Simulation summary

When CPb3 in Pm is calculated with r²SCAN, the density of states within about 0.4 eV of the Fermi level is 0.365 states/eV per atom.

In experiments on MoSSe (P3m1), the highest zone-centre phonon is 442 cm⁻¹ (film, 1 layer, 10 K, Raman). When 3R-MoSSe in R3m (-2% biaxial strain in the (0001) plane) is calculated with optB88-vdW (remark: without LO-TO splitting), the top optical phonon is 428 cm⁻¹.

We ran rev-vdW-DF2 on MnNi2SnS6 in Cm (-1.5% biaxial strain in the (001) plane) and found that its density of states within about 0.2 eV of the Fermi level is 0.553 states/eV per atom, its energy relative to the unstrained cell is 4.421 meV/atom and its mean in-plane stress, positive in tension is -2.706 GPa.

We ran PBEsol on klockmannite CuSe in P63/mmc (+0.8% uniaxial strain along [0001]) and found that its density of states within about 0.4 eV of the Fermi level is 0.328 states/eV per atom, its energy relative to the unstrained cell is 0.461 meV/atom and its uniaxial stress, positive in tension is 1.024 GPa.

We ran PBE on Hf3TiO8 in Cmmm and found that its volume is 10.6 Å³ per atom.

We ran PBE on ZrNbN2 in P-6m2 (+3% uniaxial strain along [11-20]) and found that its lowest optical phonon at the zone centre (negative if imaginary) is 139.3 cm⁻¹.

When Pb3Se2Te in C2/m (+2% biaxial strain in the (001) plane) is calculated with GFN1-xTB (tight binding), the energy relative to the unstrained cell is 7.686 meV/atom and the mean in-plane stress, positive in tension is 2.252 GPa.

When ZrTiNbN3 in Imm2 (-0.8% biaxial strain in the (001) plane) is calculated with PBE, the volume is 10.8 Å³ per atom.

We ran SCAN on Ta4VC5 in C2/m and found that its density of states within about 0.2 eV of the Fermi level is 0.324 states/eV per atom.

We ran PET-OMat-S (machine-learned potential) on Hf3Zr2C5 in C2/m and found that its lowest optical phonon at the zone centre (negative if imaginary) is 125.5 cm⁻¹.

We ran PBE on Ag10Cu2Sn3Sb in Pm (+1.6% uniaxial strain along [010]) and found that its density of states within about 0.4 eV of the Fermi level is 0.268 states/eV per atom.

We ran PBE on Pb2HfRuO6 in I4mm and found that its net moment is 0.20 μB per atom.

We ran PBEsol on SrMnCoAs2 in I-4m2 (-0.8% biaxial strain in the (001) plane) (remark: doubtful) and found that its density of states within about 0.2 eV of the Fermi level is 0.774 states/eV per atom, its spin polarisation near the Fermi level is -36.21 %, its largest spin moment on one atom is 1.920 μB, its energy relative to the unstrained cell is 0.570 meV/atom and its mean in-plane stress, positive in tension is -0.545 GPa.

When Ta2NbN3 in Pmm2 is calculated with PBEsol, the energy of formation is -1.37 eV per atom.

We ran PBE on W3MoGe2Si6 in C2/m and found that its lattice constant a is 8.605 Å, its lattice constant b is 3.256 Å, its lattice constant c is 12.62 Å, its density is 9.440 g/cm³, its mean distance to the nearest neighbour is 2.625 Å and its β of the conventional cell is 106.9 °.

When Ca2In2O5 in Ima2 is calculated with SevenNet-l3i5 (machine-learned potential), the lowest optical phonon at the zone centre (negative if imaginary) is 28.85 cm⁻¹.